* gallium indium phosphide (Ga₃InP₄) (R3m, No. 160): PBEsol hole mass (harmonic mean over directions) 0.223 m_e
* magnesium zinc rhodium oxide (MgZnRh₄O₈) (F-43m, No. 216): PBEsol mean electron mass 0.53 electron masses
* NaGa₄ intermetallic (I4/mmm, No. 139), (001)-plane biaxial strain: -1.2%: PBEsol theoretical band gap 0.0 eV
* In₂NP (R-3m, No. 166): LDA density of states within about 0.2 eV of the Fermi level 0.283 states/eV per atom, mean Fermi velocity 7.188 10⁵ m/s
* sodium lithium vanadium oxide (NaLiV₂O₄) (P-3m1, No. 164): PBE density 4.513 g/cm³, mean distance to the nearest neighbour 2.056 Å, lattice constant a 2.776 Å, lattice constant c 10.79 Å, mean distance from the V site to its 6 nearest neighbours 2.014 Å
* thallium tantalum sulfide (TlTaS₃) (Pnma, No. 62), uniaxial [100] strain of +2.25%: PBE0@PBE theoretical band gap 2.0 eV [observed: unstrained TlTaS3 (chain structure of edge-sharing double octahedra, Pnma): band gap = 0.78 eV (powder, optical measurement)]
* Ba2TaSnO6 (P4/mmm), +2.4% biaxial strain in the (100) plane: PBE density of states within about 0.2 eV of the Fermi level 0.091 states/eV per atom
* chromium manganese iron germanide (CrMn₂Fe₃Ge₂) (R3m, No. 160): PBE lattice constant a 4.055 Å, lattice constant c 39.79 Å
* Mg₂AsBr (R3m, No. 160), pressurized to 8 GPa: GW (G0W0@PBEsol) theoretical band gap 1.0 eV
* zinc chromium cobalt oxide (Zn₂Cr₃CoO₈) (C2/m, No. 12): PBE+U theoretical gap between filled and empty bands at the mesh's k-points, which can be wider than the band gap (0 if under 0.1 eV) 2.00 eV
* Mg₄SeTe₃ (Cm, No. 8): PBE lattice constant a 16.61 Å, lattice constant b 4.518 Å, lattice constant c 7.813 Å, density 3.586 g/cm³, mean distance to the nearest neighbour 2.709 Å, β of the conventional cell 118.0 °
* calcium aluminum tantalum oxide (Ca₂AlTaO₆) (I4/m, No. 87), -3% [100] uniaxial strain, lateral dimensions fixed: LDA energy relative to the unstrained cell 10.91 meV/atom, uniaxial stress, positive in tension -10.62 GPa
* BiPO₄ (Cmcm, No. 63), pressurized to 12 GPa: HSE06@PBE theoretical band gap 5.1 eV [observed: BiPO4 (P21/c) at ambient pressure: band gap = 3.87 eV (powder, diffuse reflectance)]
* Hg₂NI (R3m, No. 160), pressurized to 2 GPa: r2SCAN density of states within about 0.2 eV of the Fermi level 0.070 states/eV per atom
* TaNbAsP (Imm2, No. 44), (001)-plane biaxial strain: +2%: WC density of states within about 0.2 eV of the Fermi level 0.176 states/eV per atom
* Na3As-type Na₃Sb, biaxially strained by +1.5% in the (0001) plane, cell otherwise fixed: PBE+D3(BJ) energy relative to the unstrained cell 2.415 meV/atom, mean in-plane stress, positive in tension 0.892 GPa
* hafnium vanadium selenide (HfVSe₄) (P2/m, No. 10): PBE+D3(BJ) energy of formation -1.0 eV per atom
* Na₃OI (Pm-3m, No. 221), biaxially strained by +2.4% in the (001) plane, cell otherwise fixed: GW (G0W0@PBE) theoretical smallest direct gap 2.966 eV
* WMo3N4 (P63mc), +2% biaxial strain in the (0001) plane: r2SCAN lattice constant a 5.842 Å, lattice constant c 5.592 Å, density 10.60 g/cm³, mean distance to the nearest neighbour 2.146 Å, shortest distance from Mo to its first shell of neighbours 2.173 Å, longest distance from Mo to its first shell of neighbours 2.245 Å
* wurtzite AlN (P63mc), +1.6% uniaxial strain along [0001]: PBE volume 11 Å³ per atom [observed: unstrained AlN (P63mc): volume = 10.43 Å³/atom (diffraction)]
* hafnium zirconium tungsten iodide (HfZr₂WI₁₂) (R-3m, No. 166): LDA energy of formation -0.8 eV per atom
* cadmium manganese titanium oxide (CdMnTi₂O₆) (R3, No. 146), (0001)-plane biaxial strain: -0.75%: LDA net moment 0.5 μB per atom
* nickel tin antimonide (Ni₃Sn₂Sb₂) (Cm, No. 8), (001)-plane biaxial strain: +2%: LDA longest distance from Sn to its first shell of neighbours 2.972 Å, strain normal to the (001) plane -1.864 %
* lead copper oxide (PbCu₂O₃) (Cmmm, No. 65): r2SCAN density of states within about 0.2 eV of the Fermi level 0.323 states/eV per atom
* YLuSbBi (R3m, No. 160): MACE-MPA-0 (machine-learned potential) volume 30 Å³ per atom
* gallium aluminum antimonide (GaAlSb₂) (R3m, No. 160): RPBE+D3 theoretical band gap 0.3 eV
* BaSi₆N₈ (Imm2, No. 44), (100)-plane biaxial strain: +1%: GLLB-SC hole mass (harmonic mean over directions) 2.074 m_e
* Cs2Mg2SbBi (P4mm): PET-OMat-S (machine-learned potential) volume 39 Å³ per atom
* W₂SSe₃ (C2/m, No. 12), (100)-plane biaxial strain: +3%: GFN1-xTB (tight binding) energy relative to the unstrained cell 20.48 meV/atom, mean in-plane stress, positive in tension 5.681 GPa
* Co3Ag (P-6m2): PBEsol density 9.737 g/cm³, mean distance to the nearest neighbour 2.456 Å, lattice constant a 2.585 Å, lattice constant c 8.387 Å, mean distance from the Ag site to its 12 nearest neighbours 2.663 Å
* HfZrTi2Nb2N6 (P3m1), +1.2% biaxial strain in the (0001) plane: PBEsol lattice constant a 3.127 Å, lattice constant c 30.03 Å, density 8.298 g/cm³, mean distance to the nearest neighbour 2.178 Å, shortest distance from Ti to its first shell of neighbours 2.118 Å, longest distance from Ti to its first shell of neighbours 2.194 Å
* lithium iron nitride (LiFeN) (P6₃mc, No. 186), +1.5% [0001] uniaxial strain, lateral dimensions fixed: PBEsol lowest optical phonon at the zone centre (negative if imaginary) 57.27 cm⁻¹